{"formula": "YScGaN3", "sg": "P3m1", "xc": "DFT-LDA", "calculated band gap [eV]": 0.69}
{"formula": "BaFCl", "sg": "P4/nmm", "case": "on the lattice of SrFCl", "xc": "HSEsol", "calculated band gap [eV]": 6.18}
{"formula": "niccolite (NiAs)", "case": "-2% (0001) biaxial strain", "experiment": "unstrained NiAs (niccolite, P63/mmc): band gap = 0 eV (metallic, no gap)", "xc": "DFT (PBEsol)", "calculated band gap [eV]": 0.00}
{"formula": "CsBr", "sg": "Pm-3m, no. 221", "case": "lattice fixed to that of CsCl", "experiment": "unstrained CsBr (CsCl type, Pm-3m): band gap = 7.3 eV (mostly low-temperature values)", "xc": "DFT-LDA", "calculated band gap [eV]": 4.19}
{"formula": "LuAg2", "sg": "I4/mmm, no. 139", "xc": "rSCAN", "calculated band gap [eV]": 0.00}
{"formula": "rhombohedral Al4C3", "case": "uniaxially strained by +2.25% along [0001]", "experiment": "unstrained Al4C3 (R-3m): band gap = 2.3 eV (single crystal, optical absorption)", "xc": "DFT (PBEsol)", "calculated band gap [eV]": 1.17}
{"formula": "MgO", "sg": "Fm-3m", "experiment": "band gap = 7.83 eV", "xc": "HSE06@PBE", "calculated band gap [eV]": 6.51}
{"formula": "LaPt2B2C", "sg": "I4/mmm", "experiment": "band gap = 0 eV (LuNi2B2C type, a metal, no gap)", "xc": "TPSS", "calculated band gap [eV]": 0.00}
{"formula": "SrI2", "sg": "Fm-3m, no. 225", "xc": "HSE06 hybrid DFT", "calculated band gap [eV]": 3.99}
{"formula": "MgTe", "sg": "F-43m, no. 216", "experiment": "band gap = 3.4 eV (zincblende, direct, low temperature)", "xc": "DFT (PBE)", "calculated band gap [eV]": 2.33}
{"formula": "NaNCO", "sg": "R3m, no. 160", "xc": "HSE06@PBE", "calculated band gap [eV]": 5.95}
{"formula": "Pt2CuIn", "sg": "P4/mmm, no. 123", "case": "lattice fixed to that of Pt2CuAl", "xc": "optB88-vdW", "calculated band gap [eV]": 0.00}
{"formula": "ZnO", "sg": "F-43m, no. 216", "case": "+2% (111) biaxial strain", "experiment": "unstrained ZnO (zinc blende, F-43m): band gap = 3.27 eV", "xc": "DFT-LDA", "calculated band gap [eV]": 0.55}
{"formula": "InAlN2", "sg": "P3m1", "experiment": "Al0.5In0.5N (alloy, wurtzite, P63mc): optical gap = 2.56 eV (film, sputtered on sapphire, degenerate n-type 10^20-10^21 cm-3, Burstein-Moss shifted)", "xc": "HSE06@PBE", "calculated band gap [eV]": 2.04}
{"formula": "Cs2RbCl3", "sg": "P-3m1, no. 164", "xc": "WC", "calculated band gap [eV]": 5.10}
{"formula": "ZrTaSi", "sg": "Ima2", "xc": "vdW-DF2", "calculated band gap [eV]": 0.00}
{"formula": "La2Se3", "sg": "P-3m1, no. 164", "experiment": "La2Se3 (I-43d): band gap = 2.3 eV", "xc": "PBE0@PBE", "calculated band gap [eV]": 3.30}
{"formula": "wurtzite SiC", "case": "from an initial WZ structure", "experiment": "band gap = 3.2 eV (2H)", "xc": "LDA (VWN)", "calculated band gap [eV]": 2.17}
{"formula": "InGaN2", "sg": "P-4m2, no. 115", "case": "uniaxially strained by +2.4% along [001]", "experiment": "In0.5Ga0.5N (alloy, wurtzite, P63mc): band gap = 1.75 eV (film, 295 K, optical absorption)", "xc": "HSE06@PBE", "calculated band gap [eV]": 1.29}
{"formula": "CrB-type BaPb", "xc": "DFT (PBEsol)", "calculated band gap [eV]": 0.00}
{"formula": "rhombohedral Sb", "case": "+1% (10-10) biaxial strain", "experiment": "unstrained Sb (amorphous): band gap = 0.1 eV", "xc": "DFT (PBE)", "calculated band gap [eV]": 0.00}
{"formula": "spinel CdAl2O4", "xc": "GLLB-SC", "calculated band gap [eV]": 5.05}
{"formula": "zinc-blende ZnS", "sg": "F-43m", "case": "+3% biaxial strain in the (001) plane, other dimensions held", "experiment": "unstrained ZnS (sphalerite, F-43m): band gap = 3.6 eV", "xc": "HSE06 hybrid DFT", "calculated band gap [eV]": 3.14}
{"formula": "rutile PbO2", "experiment": "optical gap = 1.7 eV (β)", "xc": "r2SCAN meta-GGA", "calculated band gap [eV]": 0.00}
{"formula": "cubic BN", "experiment": "band gap = 6.4 eV (cubic)", "xc": "HSE06 hybrid DFT", "calculated band gap [eV]": 5.80}
{"formula": "K2Te", "sg": "Fm-3m, no. 225", "xc": "GW (G₀W₀@PBE)", "calculated band gap [eV]": 3.78}
{"formula": "Zr2TaNbN4", "sg": "P-6m2", "xc": "PW91", "calculated band gap [eV]": 0.00}
{"formula": "cubic antiperovskite Ca3NBi", "xc": "HSE06@PBE", "calculated band gap [eV]": 1.25}
{"formula": "wurtzite AlN", "sg": "P63mc, no. 186", "case": "+0.5% (10-10) biaxial strain", "experiment": "unstrained AlN (2H, P63mc): band gap = 6.2 eV (300 K)", "xc": "PBE+D4", "calculated band gap [eV]": 4.21}
{"formula": "MgGeN2", "sg": "P3m1, no. 156", "experiment": "MgGeN2 (Pna21): band gap = 4.28 eV (film, optical transmittance)", "xc": "DFT (PBE)", "remark": "doubtful: the gap is so narrow that the bands may be crossed or inverted", "calculated band gap [eV]": 0.09}
{"formula": "LaAl4", "sg": "I4/mmm", "case": "on the lattice of SrAl4", "xc": "DFT (PBE)", "calculated band gap [eV]": 0.00}
{"formula": "antifluorite Be2C", "xc": "RPBE", "calculated band gap [eV]": 1.13}